Calculated properties

Task: estimate the DFT-r2SCAN result for Mo₄N₆Sc (P3̄1m, No. 162).
Answer: crystallographic density Dx 7.25 g/cm³, energy above the lowest-energy combination of other phases -16 meV per atom and cohesive energy of the solid 5.91 eV per atom

Task: estimate the DFT-r2SCAN result for the (100) surface of TaMnSb (F-43m).
Answer: electron work function 3.35 eV

Q: What does DFT-r2SCAN give for Cr4AlB4 (Immm)?
A: The enthalpy of formation is -0.42 eV per atom.

Task: estimate the HSEsol result for Be₈PtTe₃₂Zn₂₃ (P4̄2m, No. 111).
Answer: calculated band-gap energy (incl. SOC) 0.55 eV, crystallographic density Dx 5.79 g/cm³ and energy above the lowest-energy combination of other phases 42 meV per atom

Q: What does HSE06, as a correction to r2SCAN+rVV10 give for the (010) surface of Zn2AsI (Pna21) (against: water)?
A: The HSE06 ionization potential is 5.75 eV and the HSE06 electron affinity is 3.43 eV.

Task: estimate the DFT-r2SCAN result for Mn2GeO6 (P42/mnm).
Answer: maximum local magnetic moment 2.43 Bohr magnetons, saturation magnetisation μ_0M_s 0.00 T and magnetic energy difference ΔE = E_other − EFM (lowest-energy other order) -36 meV per magnetic atom

Q: What does a hybrid's calculation of manganese's light (HSE06 ΔSCF on r2SCAN+U's structure, scaled to measurement) give for CaCl₄Cs₂ (I4/mmm, No. 139)?
A: The emission energy Eem of Mn²⁺ is 2.13 eV.

Task: estimate the DFT-r2SCAN result for CsGdNi₄Si₄ (P4/mmm, No. 123) (remark: the magnetic order is undecided).
Answer: maximum local magnetic moment 7.16 Bohr magnetons, saturation magnetisation μ_0M_s 0.00 T, absolute value of the spin polarization at EF 0.00 % and magnetic energy difference ΔE = E_other − EFM (lowest-energy other order) -2 meV per magnetic atom

Q: What does DFT-r2SCAN give for Ag₃Ge₂NaO₆ (C2/m, No. 12)?
A: The V/N is 12.1 Å³/atom.

Q: What does DFT-r2SCAN give for the (112̄3) surface of Ga₃N₁₃P₆ (R3m, No. 160) (remark: may be polar)?
A: The specific surface energy is 2.03 J m-2.

Q: What does DFT-HSE06 give for mullite-type Al₄Bi₂O₉?
A: The total magnetic moment per atom is 0.00 μ_B/atom.

Task: estimate the DFT-r2SCAN result for B₂MoO₆ (P1̄, No. 2).
Answer: calculated electronic band gap 4.15 eV